Calculated properties

At the HSE06 hybrid DFT level, CdMg4S3Te2 (Imm2) shows a calculated E_g (direct) of 2.458 eV.
According to r2SCANh, Ga2Al2P3Sb (Cm) has a calculated E_g (direct) of 1.636 eV.
According to WC, Ru4Si3Ge (R3) (+2.4% uniaxial strain along [1-100]) (remark: doubtful: the gap is so narrow that the bands may be crossed or inverted) has a calculated E_g (direct) of 0.268 eV.
According to HSE12, CdP2 (Pna21) (+2% biaxial strain in the (100) plane) has a calculated E_g (direct) of 2.411 eV. Experimentally, unstrained CdP2 (P43212) has a band gap of 2.02 eV (single crystal, 293 K).
At the HSE06 hybrid DFT level, Bi2YInO6 (Pc, No. 7) (biaxially strained by +1.2% in the (001) plane) shows a calculated E_g (direct) of 4.316 eV.
According to HSE06 hybrid DFT, Ge3SeTe2 (Pmmn) has a calculated E_g (direct) of 0.717 eV.
According to DD-r2SCANH, O1-nickel(IV) oxide (P-3m1, No. 164) (sheared by +3.38% between the [11-20] and [1-100] axes) has a calculated E_g (direct) of 2.320 eV.
At the Hartree-Fock level, Hg5STe4 (Imm2) shows a calculated E_g (direct) of 5.328 eV.
According to HSE06 hybrid DFT, ordered ZnSn0.75Si0.25P2 (C2, No. 5) ((001) in-plane biaxial strain of +2.4%, no out-of-plane cell relaxation) has a calculated E_g (direct) of 1.701 eV, an E(ε) − E(0) of 13.50 meV per atom and a mean in-plane stress (negative in compression) of 4.064 GPa.
According to AM05, Hf3Si3N8 (C2, No. 5) ((001) in-plane biaxial strain of +1%, no out-of-plane cell relaxation) has a calculated E_g (direct) of 1.827 eV.
At the B3PW91 level, MgAl2SnO6 (P-3m1, No. 164) shows a calculated E_g (direct) of 1.795 eV and a median energy of optical transitions of 12.45 eV.
At the HSE06 hybrid DFT level, AgAuSnO2 (C2/c) shows a calculated E_g (direct) of 1.939 eV.
At the evGW0@PBEsol level, ordered CsBa0.5Sr0.5TeF (P4mm, No. 99) (P = 1.5 GPa) shows a calculated E_g (direct) of 2.543 eV.
According to r2SCAN meta-GGA, Ge2Sn3ZnO6 (P4mm, No. 99) has a calculated E_g (direct) of 1.340 eV.
According to HSE06+D3, C2N4O4S3 (C2/c, No. 15) (biaxially strained by -1% in the (001) plane) has a calculated E_g (direct) of 2.775 eV, an E(ε) − E(0) of 0.419 meV per atom and a mean in-plane stress (negative in compression) of -0.199 GPa.
According to r2SCAN+rVV10, 3R-copper indium oxide (sheared by +2.25% between the [0001] and [11-20] axes) has a calculated E_g (direct) of 1.199 eV.